| crystal | space group | method | result | experiment |
|---|---|---|---|---|
| Ca2GdRuO6 (calcium gadolinium ruthenium oxide) | C2/m | r2SCAN+rVV10 | density-of-states mass of the electrons 1.90 mₑ; density-of-states mass of the holes 4.76 mₑ; electrons' least distance to the next band, among the states near their edge 0.31 eV; electron mass in the lightest direction 0.64 mₑ; electron mass in the heaviest direction 1.05 mₑ; distance from the electrons' edge to the other spin's 0.00 eV | - |
| CaCd4O5 (calcium cadmium oxide) | P-6m2 | DFT (r2SCAN) | density-of-states mass of the electrons 0.18 mₑ; density-of-states mass of the holes 2.66 mₑ; electrons' least distance to the next band, among the states near their edge 0.60 eV; electron mass in the lightest direction 0.17 mₑ; electron mass in the heaviest direction 0.26 mₑ; distance from the electrons' edge to the other spin's 0.00 eV | - |
| tetragonal TaNaO3 | P4/mbm | r2SCAN+rVV10 | density-of-states mass of the electrons 1.44 mₑ; density-of-states mass of the holes 4.63 mₑ; electrons' least distance to the next band, among the states near their edge 0.00 eV; electron mass in the lightest direction 0.30 mₑ; electron mass in the heaviest direction 0.64 mₑ; distance from the electrons' edge to the other spin's 0.00 eV | - |
| InAlN2 (indium aluminum nitride) | Pna21 | a calculation of effective masses (r2SCAN on HSE06's structure, without spin-orbit coupling) | density-of-states mass of the electrons 0.22 mₑ; density-of-states mass of the holes 2.71 mₑ; mean hole mass 1.99 mₑ; electrons' least distance to the next band, among the states near their edge 2.54 eV; electron mass in the lightest direction 0.22 mₑ; electron mass in the heaviest direction 0.24 mₑ | - |
| orthorhombic MgGeN2 | Pna21 | DFT (r2SCAN) | density-of-states mass of the electrons 0.26 mₑ; density-of-states mass of the holes 1.65 mₑ; electrons' least distance to the next band, among the states near their edge 2.28 eV; electron mass in the lightest direction 0.26 mₑ; electron mass in the heaviest direction 0.28 mₑ; distance from the electrons' edge to the other spin's 0.00 eV | - |
| Sn2O3 (tin oxide) | R-3 | DFT (r2SCAN) | density-of-states mass of the electrons 4.51 mₑ; density-of-states mass of the holes 0.83 mₑ; electrons' least distance to the next band, among the states near their edge 0.62 eV; electron mass in the lightest direction 0.90 mₑ; electron mass in the heaviest direction 1.54 mₑ; distance from the electrons' edge to the other spin's 0.00 eV | - |
| 2H-ScCuO2 | - | DFT (r2SCAN) | density-of-states mass of the electrons 2.27 mₑ; density-of-states mass of the holes 19.40 mₑ; electrons' least distance to the next band, among the states near their edge 0.38 eV; electron mass in the lightest direction 1.08 mₑ; electron mass in the heaviest direction 1.20 mₑ; distance from the electrons' edge to the other spin's 0.00 eV | - |
| Ca2DyRuO6 (calcium dysprosium ruthenium oxide) | C2/m | r2SCAN+rVV10 | density-of-states mass of the electrons 2.01 mₑ; density-of-states mass of the holes 5.46 mₑ; electrons' least distance to the next band, among the states near their edge 0.30 eV; electron mass in the lightest direction 0.71 mₑ; electron mass in the heaviest direction 1.20 mₑ; distance from the electrons' edge to the other spin's 0.00 eV | - |
| post-perovskite Al2O3 | - | r2SCAN+rVV10 | density-of-states mass of the electrons 0.38 mₑ; density-of-states mass of the holes 2.49 mₑ; electrons' least distance to the next band, among the states near their edge 2.04 eV; electron mass in the lightest direction 0.34 mₑ; electron mass in the heaviest direction 0.42 mₑ; distance from the electrons' edge to the other spin's 0.00 eV | - |
| La2GaN3 (lanthanum gallium nitride) | C2/c | r2SCAN+rVV10 | density-of-states mass of the electrons 1.85 mₑ; density-of-states mass of the holes 1.85 mₑ; electrons' least distance to the next band, among the states near their edge 0.00 eV; electron mass in the lightest direction 1.08 mₑ; electron mass in the heaviest direction 2.58 mₑ; distance from the electrons' edge to the other spin's 0.00 eV | - |
| CdGaSbSe | R3m | r2SCAN+rVV10 | density-of-states mass of the electrons 0.06 mₑ; density-of-states mass of the holes 0.83 mₑ; electrons' least distance to the next band, among the states near their edge 0.64 eV; electron mass in the lightest direction 0.07 mₑ; electron mass in the heaviest direction 0.07 mₑ; distance from the electrons' edge to the other spin's 0.00 eV | - |
| tetragonal GaAgS2 | - | DFT (r2SCAN) | density-of-states mass of the electrons 0.18 mₑ; density-of-states mass of the holes 1.20 mₑ; electrons' least distance to the next band, among the states near their edge 1.50 eV; electron mass in the lightest direction 0.18 mₑ; electron mass in the heaviest direction 0.20 mₑ; distance from the electrons' edge to the other spin's 0.00 eV | - |
| Rb2TiP2 | Ibam | DFT (r2SCAN) | density-of-states mass of the electrons 2.31 mₑ; density-of-states mass of the holes 0.99 mₑ; electrons' least distance to the next band, among the states near their edge 0.03 eV; electron mass in the lightest direction 1.55 mₑ; electron mass in the heaviest direction 3.88 mₑ; distance from the electrons' edge to the other spin's 0.00 eV | - |
| Sr2DyRuO6 (strontium dysprosium ruthenium oxide) | C2/m | r2SCAN+rVV10 | density-of-states mass of the electrons 1.93 mₑ; density-of-states mass of the holes 6.54 mₑ; electrons' least distance to the next band, among the states near their edge 0.42 eV; electron mass in the lightest direction 0.62 mₑ; electron mass in the heaviest direction 1.20 mₑ; distance from the electrons' edge to the other spin's 0.00 eV | - |
| SrLuCuS3 | Cmcm | DFT (r2SCAN) | density-of-states mass of the electrons 0.64 mₑ; density-of-states mass of the holes 1.15 mₑ; electrons' least distance to the next band, among the states near their edge 0.50 eV; electron mass in the lightest direction 0.35 mₑ; electron mass in the heaviest direction 0.96 mₑ; distance from the electrons' edge to the other spin's 0.00 eV | - |
| ilmenite-type CdGeO3 | - | DFT (r2SCAN) | density-of-states mass of the electrons 0.23 mₑ; density-of-states mass of the holes 11.23 mₑ; electrons' least distance to the next band, among the states near their edge 4.20 eV; electron mass in the lightest direction 0.22 mₑ; electron mass in the heaviest direction 0.24 mₑ; distance from the electrons' edge to the other spin's 0.00 eV | - |
| Mg4HgS5 (magnesium mercury sulfide) | R3m | DFT (r2SCAN) | density-of-states mass of the electrons 0.31 mₑ; density-of-states mass of the holes 2.37 mₑ; electrons' least distance to the next band, among the states near their edge 1.50 eV; electron mass in the lightest direction 0.23 mₑ; electron mass in the heaviest direction 0.73 mₑ; distance from the electrons' edge to the other spin's 0.00 eV | - |
| AgMg2AlS4 (silver magnesium aluminum sulfide) | Pmn21 | DFT (r2SCAN) | density-of-states mass of the electrons 0.27 mₑ; density-of-states mass of the holes 5.48 mₑ; electrons' least distance to the next band, among the states near their edge 1.07 eV; electron mass in the lightest direction 0.26 mₑ; electron mass in the heaviest direction 0.29 mₑ; distance from the electrons' edge to the other spin's 0.00 eV | - |
| Cu2BeSnTe4 (copper beryllium tin telluride) | I-4 | r2SCAN+rVV10 | density-of-states mass of the electrons 0.36 mₑ; density-of-states mass of the holes 0.98 mₑ; electrons' least distance to the next band, among the states near their edge 1.26 eV; electron mass in the lightest direction 0.21 mₑ; electron mass in the heaviest direction 0.25 mₑ; distance from the electrons' edge to the other spin's 0.00 eV | - |
| ScNaP2S6 | P-31c | a calculation of effective masses (r2SCAN on HSE06's structure, without spin-orbit coupling) | density-of-states mass of the electrons 9.84 mₑ; density-of-states mass of the holes 6.71 mₑ; mean hole mass 2.14 mₑ; electrons' least distance to the next band, among the states near their edge 0.00 eV; electron mass in the lightest direction 2.53 mₑ; electron mass in the heaviest direction 29.13 mₑ | - |
| grossite (Al4CaO7) | - | a calculation of effective masses (r2SCAN on HSE06's structure, without spin-orbit coupling) | density-of-states mass of the electrons 0.44 mₑ; density-of-states mass of the holes 4.82 mₑ; mean hole mass 2.07 mₑ; electrons' least distance to the next band, among the states near their edge 2.31 eV; electron mass in the lightest direction 0.43 mₑ; electron mass in the heaviest direction 0.45 mₑ | - |
| andalusite (Al2SiO5) | - | DFT (r2SCAN) | density-of-states mass of the electrons 0.47 mₑ; density-of-states mass of the holes 4.32 mₑ; electrons' least distance to the next band, among the states near their edge 1.90 eV; electron mass in the lightest direction 0.46 mₑ; electron mass in the heaviest direction 0.49 mₑ; distance from the electrons' edge to the other spin's 0.00 eV | - |
| zinc-blende ZnS | - | r2SCAN+rVV10 | density-of-states mass of the electrons 0.20 mₑ; density-of-states mass of the holes 2.19 mₑ; electrons' least distance to the next band, among the states near their edge 3.97 eV; electron mass in the lightest direction 0.20 mₑ; electron mass in the heaviest direction 0.20 mₑ; distance from the electrons' edge to the other spin's 0.00 eV | electron mass = 0.2 m_e (infrared cyclotron resonance in pulsed fields) |
| LiAlMo2O8 (lithium aluminum molybdenum oxide) | P-1 | r2SCAN+rVV10 | density-of-states mass of the electrons 14.69 mₑ; density-of-states mass of the holes 9.32 mₑ; electrons' least distance to the next band, among the states near their edge 0.04 eV; electron mass in the lightest direction 11.90 mₑ; electron mass in the heaviest direction 38.85 mₑ; distance from the electrons' edge to the other spin's 0.00 eV | - |